Computed values

GGA-PBEsol predicts that w-BN [P63mc] has an atomic volume of 5.9 Å^3/atom. In the lab, BN (F-43m) shows a volume of 5.91 Å³/atom (diffraction). PET-MAD-S 1.6 (machine-learned potential) predicts that Ba2BiTaO6 [R-3, no. 148] (-1% (0001) biaxial strain) has an atomic volume of 15.6 Å^3/atom. GGA-PBEsol gives Sr2GaNbO6 [P4/mmm, no. 123] (remark: doubtful) an electron effective mass m* of 0.40 m_e. GGA-PBE predicts that Au5Sn [R32, no. 155] (-1% axial strain in the [11-20] direction) has an atomic volume of 18.9 Å^3/atom. As measured, unstrained Au5Sn (R32) has a volume of 17.88 Å³/atom (diffraction). vdW-DF-C09 gives WMoSe4 [P3m1, no. 156] a calculated bandgap of 0.00 eV. Measurements on Mo0.5W0.5Se2 (monolayer, P63/mmc) find an optical gap of 1.65 eV (monolayer, 12 K, photoluminescence). GGA-PBE gives Mg3ZnO4 [R-3m, no. 166] (-0.5% axial strain in the [11-20] direction) a strain energy of 0.199 meV atom⁻¹ and an axial stress under uniaxial loading (tensile positive) of -1.288 GPa. GGA-PBEsol gives ZrSi5C6 [P3m1, no. 156] a ΔH_f of -0.14 eV atom⁻¹. PET-OMAD-S (machine-learned potential) gives In2NSb [P-4m2, no. 115] a c11 of 70.05 GPa, a c12 of 80.06 GPa, a c13 of 59.99 GPa, a c33 of 91.39 GPa and a c44 of 22.53 GPa. SevenNet-l3i5 (machine-learned potential) predicts that Pb2HfSnO6 [I4/m] (remark: without LO-TO splitting) has a highest Γ-point phonon frequency of 736 cm⁻¹. GGA-PBEsol predicts that magnesium tin nitride (MgSnN2) [P3m1, no. 156] has a G_Hill of 56.79 GPa, a Hill Young's modulus E_H of 147.6 GPa, a c11 of 215.3 GPa, a c12 of 95.30 GPa, a c13 of 71.41 GPa and a c33 of 200.3 GPa. GGA-PBEsol predicts that CaTiAsBr [Pmm2, no. 25] has a lattice parameter along the a axis of 4.130 Å, a b-axis length of 5.348 Å, a c-axis length of 4.078 Å, a calculated density of 4.477 g/cm³ and an average nearest-neighbor distance of 2.678 Å. PET-MAD-S 1.6 (machine-learned potential) predicts that ZnBe2N2 [P-3m1, no. 164] has an atomic volume of 7.7 Å^3/atom. SevenNet-l3i5 (machine-learned potential) gives HfMoN2 [P-6, no. 174] a ΔH_f of -1.02 eV atom⁻¹. PET-OMat-S (machine-learned potential) predicts that Si5C3 [P-43m, no. 215] (-1.5% (001) biaxial strain) (remark: without LO-TO splitting) has a highest Γ-point phonon frequency of 697 cm⁻¹. PET-OMat-S (machine-learned potential) predicts that TiV2 [Fd-3m] has an atomic volume of 15.0 Å^3/atom. GGA-PBEsol predicts that CoNi3Si8 [Cmmm, no. 65] (+1.6% axial strain in the [010] direction) has an atomic volume of 12.8 Å^3/atom.